SnSiC2 in P63mc, -2.4% biaxial strain in the (0001) plane, other dimensions held | HSE06@PBE | calculated band gap: 1.8 eV
orthorhombic GaB3N3As in Pmm2 | MS2 (remark: doubtful) | hole mass (harmonic mean over directions): 0.420 m_e
orthorhombic In2TeS in Ima2, under biaxial strain of -1.2% in the (001) plane | PET-MAD-S 1.6 (machine-learned potential) | volume: 30 Å³/atom
monoclinic SnGeSb4Se8 in Cm | revTPSS (remark: doubtful: it includes the strain energy of another functional's geometry) | formation energy: -0.2 eV/atom
rhombohedral CoNiSi4 in R-3m, under biaxial strain of -1.6% in the (0001) plane | PBEsol | density of states within about 0.4 eV of the Fermi level: 0.190 states/eV per atom | energy relative to the unstrained cell: 8.041 meV/atom | mean in-plane stress, positive in tension: -6.225 GPa
CdNiF4 in I4/mcm | r2SCAN | calculated gap between filled and empty bands at the mesh's k-points, which can be wider than the band gap (0 if under 0.1 eV): 2.20 eV
rhombohedral Cr2Te3 in R-3 | WC | density of states within about 0.2 eV of the Fermi level: 0.301 states/eV per atom | spin polarisation near the Fermi level: 82.17 % | largest spin moment on one atom: 3.213 μB; vs experiment: Cr2Te3 (P-31c): ordered moment = 2.78 μB (for Cr, the largest of three Cr sites, by neutron scattering, on a single crystal)
monoclinic Au3Ag2Sn in C2/m | PET-MAD-S 1.6 (machine-learned potential) | volume: 19 Å³/atom
CoS2 in Pa-3, no spin | PBEsol | lattice constant a: 5.382 Å | density: 5.242 g/cm³; vs experiment: CoS2 (Pa-3): density = 4.8213 g/cm³ (300 K); CoS2 (cP12, Pa-3): a = 5.53 Å
trigonal CdHgSTe in P3m1, under biaxial strain of +1% in the (0001) plane | PET-OMat-S (machine-learned potential) | lowest optical phonon at the zone centre (negative if imaginary): 19.44 cm⁻¹
monoclinic Au3Fe in C2/m | MACE-MPA-0 (machine-learned potential) | shear modulus (Hill average): 30.45 GPa | Young's modulus (Hill average): 84.76 GPa | Poisson's ratio (Hill average): 0.392 | longitudinal speed of sound in a polycrystal: 3.272 km/s | transverse speed of sound in a polycrystal: 1.379 km/s | elastic Debye temperature: 181.4 K
rhombohedral AgGaSSe in R3m | LDA | calculated band gap: 0.0 eV; vs experiment: AgGaSSe (alloy, I-42d): band gap = 2.33 eV (nanostructure, UV-vis absorption edge extrapolation)